[r²SCAN+rVV10, harmonic] As2Sn2Te5 (P-3m1): softest optical mode frequency at the Γ point (r2SCAN, negative for an unstable mode) = -53 cm^-1, r2SCAN wavenumber of the highest optical mode at Γ excluding the non-analytical term = 177 cm^-1, lowest r2SCAN phonon frequency at zone-boundary points q = G/2 (negative if imaginary) = -3 cm^-1, largest imaginary phonon frequency (r2SCAN, given as negative, 0 if none) = -53 cm^-1, max. phonon freq. (r2SCAN) = 179 cm^-1
[r2SCAN meta-GGA] (310) B2NbTa2 surface (P4/mbm): γ_surf = 3.55 J m-2
[r2SCAN meta-GGA] Ge7Y3 (Cmmm): bulk modulus B = 79 GPa
[r²SCAN+rVV10] Li2O11Ta4 (R-3c): modulus of rigidity (G) = 59 GPa, modulus of elasticity in tension = 158 GPa
[HSE06 hybrid DFT] rutile-type O2Zr: high-frequency dielectric constant = 4.33, minimum optical phonon frequency at q = 0 = 129 cm^-1, highest zone-centre phonon wavenumber with the longitudinal-optical (LO) correction = 786 cm^-1 [experimental value: O2Zr (phase not stated): electronic permittivity = 4.8 (refractive index squared)]
[r2SCAN meta-GGA] Ni5Ru2 (C2/c), (100) surface: WF = 4.36 eV
[Boltzmann equation in r²SCAN+U, with V's mass set to 69.7] Ga4O9V2 (P-3c1), temperature: 300, mass of: V, mass: 69.7 (remark: without scattering by spins): r2SCAN+U phonon thermal conductivity in the b direction at 300 K from the Boltzmann transport equation with one element's atomic mass changed = 5.04 W m-1 K-1, lattice thermal conductivity along the c axis at 300 K (BTE, r2SCAN+U, one element's mass altered) = 8.59 W m-1 K-1
[r2SCAN meta-GGA] C5NbZr4 (I4/mmm): total magnetic moment per atom = 0.00 μB/atom
[Boltzmann equation in r²SCAN] MnSbSe2Cl (C2/m): relative coherence contribution to the lattice thermal conductivity at 300 K (BTE, r2SCAN) = 17.86 %, r2SCAN average phonon linewidth-to-frequency ratio at 300 K = 4.7 %
[r²SCAN+rVV10] CuSi4Zr2 (Cmcm): formation energy = -0.62 eV/atom
[r2SCAN meta-GGA] FeIr (P-6m2): density ρ = 15.56 g/cm³, decomposition energy (negative if stable) = 108 meV/atom, E_coh per atom = 5.99 eV/atom, total DOS at the Fermi energy = 0.68 per eV per atom
[Boltzmann equation in r²SCAN+rVV10] chalcopyrite As2CdGe (I-42d): relative coherence contribution to the lattice thermal conductivity at 300 K (BTE, r2SCAN) = 1.70 %, κL,max/κL,min at 300 K (r2SCAN, BTE) = 1.00, worst-direction phonon thermal conductivity kph at 300 K (Boltzmann transport, r2SCAN) = 7.04 W m-1 K-1, mean relative spectral width of the phonon modes at 300 K from Boltzmann transport theory at the r²SCAN level = 1.33 %, r²SCAN+rVV10 κl,avg at T = 300 K = 7.05 W m-1 K-1 [experimental value: thermal conductivity = 4.8 W/(m K)]
[Boltzmann equation in r²SCAN+U] NbO8V3 (Cm): κC/(κP + κC) at T = 300 K (r2SCAN+U phonon BTE) = 6.00 %, average frequency-normalised phonon broadening at 300 K from r2SCAN+U Boltzmann transport calculations = 2.10 %
[r2SCAN meta-GGA] (11-22) Mn5Si3-type Si3Y5 surface: γ_surf = 1.25 J m-2
[r2SCAN meta-GGA] ordered NiGe0.5Si0.5 (P21/m): average interband ε2 from 800 to 2500 nm = 18.1, average 700–1350 nm optical absorption per particle volume for a small spherical nanoparticle in water = 6.4 μm² per μm³, average 400–700 nm optical absorption per particle volume for a small spherical nanoparticle in water = 13.8 μm² per μm³
[r2SCAN meta-GGA] (110) chalcopyrite CdGeP2 surface: IP = 5.60 eV
[r2SCAN meta-GGA] (331) full-Heusler MnRh2Sn surface: γ_surf = 1.71 J m-2
[r2SCAN meta-GGA] U2Ga3Al (P63/mmc): width of the photon-energy range with indefinite permittivity = 0.00 eV, chroma √(a*² + b*²) = 4, color coordinate L* = 81, redness (a*) = -2, b* component in CIE L*a*b* color space = 4, lowest principal plasma energy = 2.27 eV
[r2SCAN meta-GGA] LaMg4Pd (Pmma): clean-limit London penetration depth (r2SCAN, with any spin-orbit correction) = 73 nm, clean-limit coherence length (r2SCAN, with any SOC correction) = 577 nm, r2SCAN λ⟨ω²⟩ with spin-orbit correction where applied = 117 meV², Allen-Dynes logarithmic average frequency ωln (r2SCAN, any SOC correction included) = 11.4 meV
[Slack's formula on r²SCAN+D3's elastic constants] chalcopyrite AlCuS2 (I-42d): κL (Slack, 300 K) = 5.11 W m-1 K-1
[r2SCAN meta-GGA] CaSTeZn (R3m): density ρ = 3.64 g/cm³, decomposition energy (negative if stable) = 188 meV/atom, E_coh per atom = 3.52 eV/atom
[DFT (PBEsol)] AgLaNi (Cmcm): formation energy = -0.28 eV/atom
[r2SCAN meta-GGA] Sc2MnNi3 (P63/mmc): density ρ = 6.26 g/cm³, decomposition energy (negative if stable) = -12 meV/atom, E_coh per atom = 4.64 eV/atom, total DOS at the Fermi energy = 0.53 per eV per atom
[r²SCAN+rVV10] Bi4S2Se (R-3m): formation energy = -0.28 eV/atom
[r2SCAN meta-GGA] Ag2CaTe2 (P-3m1): modulus of rigidity (G) = 16 GPa, modulus of elasticity in tension = 42 GPa
[isotropic Eliashberg theory in r²SCAN] BaCu2Ga (R-3m): superconducting critical temperature Tc (isotropic Migdal–Eliashberg, r2SCAN) = 0.9 K
[r²SCAN+rVV10] ZnAlAsSe (R3m): largest principal value of the r2SCAN BTE lattice thermal conductivity tensor at 300 K = 20.42 W m-1 K-1, ΔκL/κL from natural to isotopically pure composition (r2SCAN+vdW, 300 K) = 4.74 %
[r2SCAN meta-GGA] S4Sn3Sr (R3m), gap: HSE06, wavelength: 589, thickness: 500: calculated Kane energy at the minimum direct band gap = 0.11 eV
[r2SCAN meta-GGA] Li2CuGa (F-43m): mean atomic volume = 13.2 Å^3/atom
[r²SCAN+U] Ba3Cu2O10PtY2 (C2/m): mean atomic volume = 14.4 Å^3/atom [experimental value: volume = 14.38 Å³/atom (diffraction)]
[r2SCAN meta-GGA] Cd2HgO3 (C2/m): formation energy = -0.98 eV/atom
[r²SCAN+rVV10] AgInMg2S4 (Cm): bulk modulus B = 56 GPa